Computed values

iridium platinum germanide IrPt3Ge4 (Pm) | PET-OMat-S (machine-learned potential) (remark: without LO-TO splitting) | ω_max(Γ): 248 cm^-1
Mn2CoPd (P4/mmm) | DFT-PBEsol (remark: without LO-TO splitting) | ω_max(Γ): 289 cm^-1
2H-WSe2, uniaxial [11-20] strain of +1% | GFN1-xTB (tight binding) (remark: without LO-TO splitting) | ω_max(Γ): 309 cm^-1; vs measured: unstrained WSe2 (P63/mmc): highest zone-centre phonon 310 cm⁻¹ (resonant Raman scattering)
Sn3Si2GeO12 (P2), at 2.5 GPa | DFT-r2SCAN (remark: without LO-TO splitting) | ω_max(Γ): 1041 cm^-1
BAlSb2 (P-4m2) | DFT-PBE (remark: without LO-TO splitting) | ω_max(Γ): 498 cm^-1
BaPbHf2O6 (Pmm2) | SevenNet-l3i5 (machine-learned potential) (remark: without LO-TO splitting) | ω_max(Γ): 687 cm^-1
lanthanum nickel zinc oxide La2NiZnO6 (R-3), uniaxial [0001] strain of +1.5% | DFT-PBEsol (remark: without LO-TO splitting) | ω_max(Γ): 644 cm^-1
lanthanum cadmium germanide LaCdGe (P-6m2) | PET-OMat-S (machine-learned potential) (remark: without LO-TO splitting) | ω_max(Γ): 203 cm^-1
barium sulfide BaS (P63/mmc), uniaxially strained by +2.4% along [1-100], zero transverse strain | DFT-PBE (remark: without LO-TO splitting) | ω_max(Γ): 230 cm^-1; vs measured: unstrained BaS (Fm-3m): highest zone-centre phonon 150 cm⁻¹ (infrared reflection TO mode)
Cd3ZnS4 (P-43m), +1% biaxial strain in the (001) plane | DFT-r2SCAN (remark: without LO-TO splitting) | ω_max(Γ): 297 cm^-1
B4 MgO, uniaxial [0001] strain of +0.8% | DFT-PBEsol (remark: without LO-TO splitting) | ω_max(Γ): 519 cm^-1; vs measured: unstrained MgO (rocksalt, Fm-3m): highest zone-centre phonon 396 cm⁻¹ (single crystal, 300 K, infrared spectroscopic ellipsometry)
ordered Ga0.5Al0.5N (P4/mmm), using the ScAlN2 cell parameters | PET-OMat-S (machine-learned potential) (remark: without LO-TO splitting) | ω_max(Γ): 533 cm^-1